* Nb₃SiN in Cmcm, orthorhombic, (130) surface: DFT (r2SCAN) surface energy σ 1.6 J/m²
* PdAu in R3̄m, rhombohedral, (0001) surface: r2SCAN+rVV10 surface energy σ 1.6 J/m²
* LuPt₃B in P4mm, tetragonal, non-spin-polarized: DFT (r2SCAN) cell volume per atom 15 Å3/atom
* SrZn₂As₂ in P3̄m1, trigonal: hybrid DFT (HSE06) valence band complexity factor Nv*K* from HSE06 0.9, mh* in the lightest direction (HSE06) 0.26 m₀, mh* in the heaviest direction (HSE06) 0.59 m₀, minimum same-k energy spacing between the topmost valence band and the next near the valence band maximum in HSE06 0.08 eV, assured Nv*K* for holes (HSE06) 0.9, assured hole density-of-states effective mass (HSE06) 0.29 m₀
* AuRhTe₄ in P2/m, monoclinic: r2SCAN+rVV10 total magnetic moment per atom 0.0 μB per atom
* Ir₁₆Si₁₅P in Cm, monoclinic: DFT (r2SCAN) mass per unit volume 12.90 g/cm^3, decomposition energy ΔEd (compound minus competing phases) 7 meV per atom, E_coh 6.58 eV/atom, density of states at the Fermi level 0.36 per eV per atom
* Ag3AsSe3 in R3c, (11-20) surface: PET-MAD, on structures that it relaxed and DFT didn't (remark: on (11−20), S next to Ag, H to Se) dissociation barrier of adsorbed H₂S (MLIP, on MLIP-relaxed structures) 0.72 eV, transition-state energy ETS for dissociative adsorption of H₂S (ML force field for both relaxation and energies) 0.00 eV, co-adsorption energy of neighbouring H₂S fragments from a machine-learning interatomic potential at its own optimised geometries -0.52 eV
* Cu₂ZnSiTe₂Se₂ in C2, monoclinic, (201̄) surface: DFT (r2SCAN) (remark: on (20−1), next to Cu) r2SCAN H₂(g) dissociative chemisorption barrier 0.173 eV, DFT-r2SCAN reaction barrier for H₂ dissociation from the adsorbed molecular precursor 0.42 eV, r2SCAN transition-state energy for H₂ dissociation 0.17 eV, r²SCAN co-adsorption energy of adjacent H₂ fragments 0.12 eV
* Li₃Ga₂ in R3̄m, rhombohedral: r2SCAN+rVV10 total magnetic moment per atom 0.0 μB per atom
* Ac₅Ir₂O₁₂ in C2/m, monoclinic, (001) surface, slab: large: RPBE Ead of O using RPBE 1.80 eV
* Y₅Hf₃N₈ in R3̄m, rhombohedral: DFT (r2SCAN) E_f -2.0 eV/atom
* angelellite (Fe4O3(AsO4)2) in P-1, neutral O vacancy: r2SCAN+U M_tot(with vacancy) − M_tot(pristine) 0.00 μB
* orthorhombic perovskite YInO₃: r2SCAN+rVV10 E_f -2.9 eV/atom
* Ca₄Au₅Ge₃ in Cm, monoclinic: DFT (r2SCAN) total magnetic moment per atom 0.0 μB per atom
* CeRhAsN in P4/nmm, tetragonal: DFT (r2SCAN) E_f -1.3 eV/atom
* Cu2AlBSe4 in I-4: DFT (r2SCAN) mass per unit volume 5.20 g/cm^3, decomposition energy ΔEd (compound minus competing phases) 35 meV per atom, E_coh 3.92 eV/atom
* Hg₂ZnS₃ in Cmc2₁, orthorhombic: DFT (r2SCAN) mass per unit volume 6.59 g/cm^3, decomposition energy ΔEd (compound minus competing phases) 27 meV per atom, E_coh 2.34 eV/atom
* YTa(AsO₄)₂(SeO₄) in Cc, monoclinic: DFT (r2SCAN) total magnetic moment per atom 0.0 μB per atom
* NiPt(CN)6 in Fm-3m: DFT (r2SCAN) cell volume per atom 20 Å3/atom
* YMnGe in Pnma, orthorhombic: DFT (r2SCAN) cell volume per atom 20 Å3/atom [experiment: volume 19.69 Å³/atom (diffraction)]
* Ba₂Ga₂O₅ in Pbca, orthorhombic: DFT (r2SCAN) maximum zone-center phonon frequency without the nonanalytic correction 705 cm-1
* Y5Re2O12 in C2/m: DFT (r2SCAN) bulk modulus 176 GPa
* orthorhombic perovskite CaTaO₂N: hybrid DFT (HSE06) total magnetic moment per atom 0.0 μB per atom
* Ag₄HgGe₂S₇ in Cc, monoclinic, (010) surface: the study of adsorption in HSE06+D4 (starting from r2SCAN+rVV10's structures) energy of adsorption of hydrogen from D4-corrected HSE06 -0.64 eV
* Rb3K3Se2S4 in P-62m: r2SCAN+rVV10 shear modulus of elasticity 9 GPa, E-modulus 24 GPa
* ZnIn₂SnO₆ in Ibca, orthorhombic: hybrid DFT (HSE06) calculated minimum direct band gap 2.65 eV, calculated electronic band gap Eg with SOC included 2.65 eV
* SrAl₂Se₄ in Cccm, orthorhombic: DFT (r2SCAN) cell volume per atom 27 Å3/atom
* Sb₃O₂F₅ in P2/c, monoclinic, (011) surface: r2SCAN+rVV10 surface energy σ 0.3 J/m²
* Zr2NbGe2 in P4/mbm: r2SCAN+rVV10 total magnetic moment per atom 0.0 μB per atom
* LiNiSnO₄ in Imma, orthorhombic: r2SCAN+U E_f -1.7 eV/atom
* LiNdGeO₄ in Pbcn, orthorhombic: hybrid DFT (HSE06) (remark: 4f levels left out) calculated Eg 6.1 eV
* Bi₂W₃O₁₀(TeO₃)₂ in C2/c, monoclinic: fully quasi-harmonic phonons in HSE06 (with r2SCAN's k-mesh correction) average linear thermal expansion coefficient at room temperature (HSE06, full QHA) 9.5 ×10⁻⁶ K⁻¹